Computed values

Compound & Space group & Case & Functional & Result & measured \\
\hline
W3Ir & Pm-3n & - & SOGGA & Poisson's ratio (Voigt–Reuss–Hill average) 0.310; longitudinal sound velocity v$_{l}$ (polycrystalline) 5.224 km s⁻¹; speed of sound (shear waves, polycrystal) 2.742 km s⁻¹; Debye temperature derived from elastic moduli 367.9 K & - \\
Au$_{2}$CdPbS$_{3}$Te & #8 & in the Ag$_{2}$CdPbS$_{3}$Te lattice & PET-OMat-S (machine-learned potential) & Poisson's ratio (Voigt–Reuss–Hill average) 0.394; longitudinal sound velocity v$_{l}$ (polycrystalline) 2.249 km s⁻¹; speed of sound (shear waves, polycrystal) 0.942 km s⁻¹; Debye temperature derived from elastic moduli 104.3 K & - \\
AsErNi & #216 & - & r²SCAN & Poisson's ratio (Voigt–Reuss–Hill average) 0.285; longitudinal sound velocity v$_{l}$ (polycrystalline) 4.494 km s⁻¹; speed of sound (shear waves, polycrystal) 2.463 km s⁻¹; Debye temperature derived from elastic moduli 311.6 K & - \\
Ga$_{2}$SSe$_{2}$ & #8 & in the Sb$_{2}$Se$_{2}$S lattice & r²SCAN+rVV10 & Poisson's ratio (Voigt–Reuss–Hill average) 0.286 & - \\
MgO & Fm-3m & - & GGA-PBEsol & Poisson's ratio (Voigt–Reuss–Hill average) 0.186; longitudinal sound velocity v$_{l}$ (polycrystalline) 9.537 km s⁻¹; speed of sound (shear waves, polycrystal) 5.921 km s⁻¹; Debye temperature derived from elastic moduli 922.2 K & Poisson's ratio 0.18 (295 K, Voigt-Reuss-Hill average of measured elastic constants), longitudinal speed of sound 9.71 km/s (298 K), transverse speed of sound 6.049 km/s (rock salt, 300 K, Hill average from single-crystal constants, ultrasonic pulse), Debye temperature 946 K (periclase, single crystal) \\
NO$_{3}$Y$_{4}$ & #221 & - & r²SCAN & Poisson's ratio (Voigt–Reuss–Hill average) 0.237; longitudinal sound velocity v$_{l}$ (polycrystalline) 7.030 km s⁻¹; speed of sound (shear waves, polycrystal) 4.126 km s⁻¹; Debye temperature derived from elastic moduli 565.4 K & - \\
CuTe$_{8}$Ti$_{4}$ & #216 & - & GGA-PBEsol & Poisson's ratio (Voigt–Reuss–Hill average) 0.332; longitudinal sound velocity v$_{l}$ (polycrystalline) 3.509 km s⁻¹; speed of sound (shear waves, polycrystal) 1.760 km s⁻¹; Debye temperature derived from elastic moduli 199.3 K & - \\
Kr & Fm-3m & - & LDA & Poisson's ratio (Voigt–Reuss–Hill average) 0.297 & - \\
rock-salt LaN & #225 & - & r²SCAN & Poisson's ratio (Voigt–Reuss–Hill average) 0.269; longitudinal sound velocity v$_{l}$ (polycrystalline) 5.776 km s⁻¹; speed of sound (shear waves, polycrystal) 3.248 km s⁻¹; Debye temperature derived from elastic moduli 405.6 K & Debye temperature 300 K (B1, calorimetric, computed per mole of metal atoms, not per mole of all atoms, low-temperature specific heat) \\
CaO$_{6}$PRaSc & #216 & - & GGA-PBEsol & Poisson's ratio (Voigt–Reuss–Hill average) 0.357; longitudinal sound velocity v$_{l}$ (polycrystalline) 6.334 km s⁻¹; speed of sound (shear waves, polycrystal) 2.983 km s⁻¹; Debye temperature derived from elastic moduli 442.1 K & - \\
Na2TiN2 & P-3m1 & on the lattice of Cu2TiN2 & PET-MAD-S 1.6 (machine-learned potential) & Poisson's ratio (Voigt–Reuss–Hill average) 0.273; longitudinal sound velocity v$_{l}$ (polycrystalline) 6.354 km s⁻¹; speed of sound (shear waves, polycrystal) 3.550 km s⁻¹; Debye temperature derived from elastic moduli 544.7 K & - \\
KBaP & F-43m & - & r²SCAN & Poisson's ratio (Voigt–Reuss–Hill average) 0.295; longitudinal sound velocity v$_{l}$ (polycrystalline) 3.710 km s⁻¹; speed of sound (shear waves, polycrystal) 2.000 km s⁻¹; Debye temperature derived from elastic moduli 199.2 K & - \\